Formula  Space group  Case  Method  Average volume per atom [Å3/atom]  measured
HInO2  R3m, No. 160  -  MACE-MPA-0 (machine-learned potential)  12  HInO2 (Pmn21): volume = 9.80 Å³/atom (diffraction)
Zr3Sc3Ru2Pd4  I4/mmm, No. 139  under biaxial strain of -0.8% in the (110) plane  PBEsol  17  -